Benchmark for C6H10N3O6PZn (P-1)

### Volume
| source | value | notes |
|---|---|---|
| r²SCAN+rVV10 | 9.29 Å³/atom | calculated |
| experiment | 9.52 Å³/atom | 100 K, diffraction |